Calculations on CsYSe2 (R3m) with HSE06 yield a cell volume per atom of 32.6 A^3/atom.
With HSE12s, we obtain for V2ZnN (P63/mmc) (constrained to the Ti2ZnN lattice) an electronic DOS in a window of about ±0.2 eV centered on the Fermi energy of 0.510 states/eV per atom.
With PET-OMat-S (machine-learned potential), we obtain for Ba2AuAs (R3m) a bulk modulus K of 23 GPa.
Calculations on Sc4HfTiIr6 (C2/m) (biaxially strained by +1% in the (100) plane, cell otherwise fixed) with HSEsol yield an electronic DOS in a window of about ±0.4 eV centered on the Fermi energy of 0.257 states/eV per atom, a total energy per atom referenced to zero strain of 5.074 meV atom⁻¹ and an average in-plane stress (tensile positive) of 4.880 GPa.
Calculations on AcSBr (P4/nmm) (+1.2% uniaxial deformation along [001]) with r2SCANh yield a cell volume per atom of 32.2 A^3/atom.
Calculations on MgAuCuSn (F-43m) (constrained to the MgNiCuSn lattice) with r²SCAN yield a lowest optical phonon frequency at Γ (imaginary shown as negative) of 116.2 1/cm.
With PBEsol+DMFT, we obtain for Ti2VMoN2 (Imm2) (-3% uniaxial strain along [001]) a largest persistent d-electron local moment in the paramagnet of 0.371 Bohr magnetons, a largest instantaneous d-shell magnetic moment of 1.876 Bohr magnetons and a quasiparticle mass enhancement factor m*/mb of 1.277.
Calculations on ZrSn5N8 (R-3m) with MS1 yield a cell volume per atom of 13.4 A^3/atom.
Calculations on FeCo4 (R-3m) with LDA (remark: doubtful: it includes the strain energy of another functional's geometry) yield a ΔHf of 0.10 eV per atom.
With r²SCAN, we obtain for Mg3CdO4 (P4/mmm) (remark: without LO-TO splitting) a highest phonon wavenumber at q = 0 (without LO–TO splitting) of 629 1/cm.
When unstrained NiSi (Pnma) is measured, the band gap is 0 eV (a metal, no gap). With r²SCAN, we obtain for NiSi (Pmmn) (shear strain of +3% between the [010] and [100] directions) a computed band gap Eg of 0.00 eV.
Calculations on Mg4InSn (P4/mmm) with r²SCAN yield a D_calc of 3.550 g/cm3, a mean nearest-neighbour distance of 2.924 Å, a cell parameter a of 4.761 Å, a lattice parameter c of 6.826 Å and an average of the 8 shortest interatomic distances from the In site of 2.921 Å.